YSeO3F in P21/c, no. 14 | PBEsol | atomic volume 13 Å³/atom
Na2TlPO4 in I-42m | HSE06 | atomic volume 15 Å³/atom
MgYPd in Pnma, no. 62 | PBEsol | atomic volume 21 Å³/atom
Lu2SnCl2 in P-3m1 | optB88-vdW | atomic volume 27 Å³/atom
ZrTi2WC4 in C2/m | PBEsol | atomic volume 11 Å³/atom
Pb3STeSe in C2, no. 5 | PBEsol | atomic volume 29 Å³/atom
Pt3Al4 in C2/m, no. 12 | PBEsol | atomic volume 15 Å³/atom
LaPd4Al2 in I4/mmm | PBEsol | atomic volume 17 Å³/atom
SrMg5In2 in Immm, no. 71 | r2SCAN+D3(BJ) | atomic volume 26 Å³/atom
Ag5Sn in C2/m, no. 12 | PET-OMAD-S (machine-learned potential) | atomic volume 18 Å³/atom
Hf3RhS6 in R-3, no. 148 | PBEsol | atomic volume 19 Å³/atom
Nb4Co2Ag in Cmmm, no. 65 | r2SCAN | atomic volume 15 Å³/atom
Ti3Ru3IrPt2Sn3 in Imm2 | r2SCAN | atomic volume 16 Å³/atom
Sc2AlIn3N6 in P31m, no. 157 | PET-MAD-S 1.6 (machine-learned potential) | atomic volume 14 Å³/atom
Cd3HgS4 in Amm2 | PET-OMat-S (machine-learned potential) | atomic volume 26 Å³/atom
Ta3W2Mo2 in P-1, no. 2 | EAM (force field) | atomic volume 17 Å³/atom
MgCd2Hg2Se5 in I-4m2 | PBEsol | atomic volume 28 Å³/atom
Sc4Pt2AuAg in R-3m, no. 166 | MACE-MPA-0 (machine-learned potential) | atomic volume 19 Å³/atom
PbCu2O2 in I41/amd, no. 141 | HSE06 | atomic volume 15 Å³/atom [measured: PbCu2O2 (C2/c): volume = 15.08 Å³/atom (diffraction)]
Fe5CoPt4 in Pmmm | PET-OMat-S (machine-learned potential) | atomic volume 13 Å³/atom
Ti3W4 in Fmm2, no. 42 | r2SCAN+rVV10 | atomic volume 16 Å³/atom
TaCo2Al5 in P2/m | PBEsol | atomic volume 14 Å³/atom
Ti2Mo2Ru in I4/mmm | r2SCAN | atomic volume 15 Å³/atom
Ti4TaRu5 in P4/mmm, no. 123 | PBEsol | atomic volume 14 Å³/atom